TlPbI3 (Cmcm): calculated and measured properties

Static dielectric constant. In the lab it is 35 (CaIrO3 type, single crystal). Calculations give 20.5 with r²SCAN and r²SCAN+rVV10 and 20.6 with r²SCAN+rVV10.

Volume. Experiment gives 40.81 Å³/atom (diffraction). Calculations give 41.8 Å³/atom with r²SCAN+D4, 42.25 Å³/atom with r2SCAN meta-GGA, 42.26 Å³/atom with r²SCANh, 45.64 Å³/atom with BEEF-vdW, 39.38 Å³/atom with HSE06+D3, 40.09 Å³/atom with WC, 43.6 Å³/atom with DFT (PBE), 43.79 Å³/atom with MACE-MPA-0 (machine-learned potential), 39.66 Å³/atom with DFT (PBEsol), 40.04 Å³/atom with OFR2, 40.81 Å³/atom with optB86b-vdW, 43.01 Å³/atom with HSE06 hybrid DFT, 42.87 Å³/atom with PBE0 and 37.67 Å³/atom with DFT-LDA.

Band gap. In the lab it is 2.3 eV (indirect) and 2.25 eV (single crystal). Calculations give 1.99 eV with vdW-DF3-opt2, 2.02 eV with rev-vdW-DF2, 2.16 eV with DFT (PBE), 3.66 eV with GLLB-SC, 1.95 eV with DFT (PBEsol), 2.77 eV with HSE06 hybrid DFT, 3.64 eV with r²SCAN0, on the r²SCAN+rVV10 structure, 3.36 eV with G0W0@r²SCAN, on the r²SCAN+rVV10 structure, 2.73 eV with HSE06@PBE, 3.39 eV with PBE0, on the r²SCAN+rVV10 structure, 3.49 eV with PBE0, 2.95 eV with HISS, on the r²SCAN+rVV10 structure, 3.25 eV with PBEsol-1/2, on the r²SCAN+rVV10 structure and 1.95 eV with DFT-LDA.

Density. In the lab it is 6.6 g/cm³ (measured density), 6.39 g/cm³ (single crystal) and 6.44 g/cm³ (X-ray density from unit cell). Calculations give 6.638 g/cm³ with DFT (PBEsol), 6.4 g/cm³ with rev-vdW-DF2, 6.55 g/cm³ with HSEsol, 6.227 g/cm³ with r2SCAN meta-GGA, 6.48 g/cm³ with r²SCAN+rVV10 and 6.033 g/cm³ with DFT (PBE).